TaTi3O8 (P2/m); r2SCAN meta-GGA (remark: doubtful); density of states within about 0.4 eV of the Fermi energy: 0.314 states/eV per atom; spin polarisation in the vicinity of the Fermi level: 63.42 %
CoIr (R-3m), +1% biaxial strain in the (0001) plane; GGA-PBE; density of states within about 0.4 eV of the Fermi energy: 1.284 states/eV per atom; maximum atom-resolved spin moment: 1.538 μ_B
W3Ti3C5 (Cm), +2.4% biaxial strain in the (001) plane, other dimensions held; WC; density of states within about 0.4 eV of the Fermi energy: 0.377 states/eV per atom
HfZrAu2Al2 (P-62m); GGA-PBE; density of states within about 0.4 eV of the Fermi energy: 0.455 states/eV per atom
Ni8Ge5Si3 (Pm), +4.5% shear strain between [100] and [010]; r2SCAN meta-GGA; density of states within about 0.4 eV of the Fermi energy: 0.294 states/eV per atom
MnCoNi2 (Pmmm); GGA-PBEsol; density of states within about 0.4 eV of the Fermi energy: 1.275 states/eV per atom; maximum atom-resolved spin moment: 2.854 μ_B
ScB12 (Fm-3m), -1.5% biaxial strain in the (110) plane; GGA-PBEsol; density of states within about 0.4 eV of the Fermi energy: 0.078 states/eV per atom; strain energy per atom: 7.081 meV per atom; mean in-plane stress σ∥ (positive = tensile): -8.888 GPa
CrMo6WN8 (Pm); GGA-PBEsol; density of states within about 0.4 eV of the Fermi energy: 0.450 states/eV per atom
Mo3Ta2HfC6 (Pm), +5.4% shear strain between [001] and [010]; GGA-PBEsol; density of states within about 0.4 eV of the Fermi energy: 0.380 states/eV per atom; strain energy per atom: 19.48 meV per atom; shear stress τ: 11.01 GPa
CoSi (cobalt monosilicide) (Pnma); GGA-PBE; density of states within about 0.4 eV of the Fermi energy: 0.501 states/eV per atom; spin polarisation in the vicinity of the Fermi level: -12.78 %; maximum atom-resolved spin moment: 0.292 μ_B
VTi2WS8 (Cmm2); DFT-LDA; density of states within about 0.4 eV of the Fermi energy: 0.628 states/eV per atom
MnSe2 (manganese diselenide) (Fd-3m), on the lattice of MnS2; r2SCAN meta-GGA; density of states within about 0.4 eV of the Fermi energy: 0.286 states/eV per atom; spin polarisation in the vicinity of the Fermi level: 46.62 %; maximum atom-resolved spin moment: 3.096 μ_B; vs measured: unstrained MnSe2 (cubic, Pa-3): ordered moment 5 μB (for Mn, 4.2 K)
Pt2VZrSi2 (Pmn21), spins alternating (001) planes; GGA-PBE; density of states within about 0.4 eV of the Fermi energy: 0.525 states/eV per atom; maximum atom-resolved spin moment: 1.193 μ_B; energy relative to the ferromagnetically initialized configuration: 12.81 meV per V atom
WRuIr2O8 (Cmmm), +0.5% biaxial strain in the (010) plane; GGA-PBE; density of states within about 0.4 eV of the Fermi energy: 0.413 states/eV per atom; strain energy per atom: 0.981 meV per atom; mean in-plane stress σ∥ (positive = tensile): 3.055 GPa
SiSn (C222); GGA-PBE; density of states within about 0.4 eV of the Fermi energy: 0.446 states/eV per atom
Al8NiLa2 (P4/mmm); GGA-PBE; density of states within about 0.4 eV of the Fermi energy: 0.400 states/eV per atom
InSn (P4/mmm); r2SCAN meta-GGA (remark: doubtful: the k-mesh, or the interpolation on it, may be too coarse); density of states within about 0.4 eV of the Fermi energy: 0.475 states/eV per atom
W2VCrN4 (Pmm2), +2% uniaxial strain along [100], other dimensions held; GGA-PBE; density of states within about 0.4 eV of the Fermi energy: 0.562 states/eV per atom; strain energy per atom: 6.521 meV per atom; uniaxial stress (tension positive): 11.01 GPa
BiBa4AsSb2O12 (I4/mmm), -1% uniaxial strain along [001]; GGA-PBEsol; density of states within about 0.4 eV of the Fermi energy: 0.077 states/eV per atom; strain energy per atom: 1.047 meV per atom; uniaxial stress (tension positive): -2.084 GPa
Mn4GeS8 (F-43m); r2SCAN meta-GGA; density of states within about 0.4 eV of the Fermi energy: 0.523 states/eV per atom; spin polarisation in the vicinity of the Fermi level: -4.12 %; maximum atom-resolved spin moment: 3.108 μ_B
NbHf3O8 (Pmm2), -1.5% uniaxial strain along [001]; GGA-PBE (remark: doubtful); density of states within about 0.4 eV of the Fermi energy: 0.306 states/eV per atom
Mo2WTaS8 (Imm2), +3.6% biaxial strain in the (010) plane; r2SCAN+D3(BJ); density of states within about 0.4 eV of the Fermi energy: 0.192 states/eV per atom; strain energy per atom: 40.06 meV per atom; mean in-plane stress σ∥ (positive = tensile): 9.210 GPa
spinel nickel chromite (Fd-3m), -2.25% uniaxial strain along [001]; DFT-LDA; density of states within about 0.4 eV of the Fermi energy: 0.602 states/eV per atom; spin polarisation in the vicinity of the Fermi level: 85.38 %; maximum atom-resolved spin moment: 2.534 μ_B; vs measured: unstrained NiCr2O4 (Fddd): ordered moment 1.83 μB (for Ni, 2 K, neutron powder diffraction)
Ga4Fe2WNbGe4 (I-42m); GGA-PBEsol (remark: not the ground state); density of states within about 0.4 eV of the Fermi energy: 0.607 states/eV per atom; spin polarisation in the vicinity of the Fermi level: -18.08 %; maximum atom-resolved spin moment: 1.738 μ_B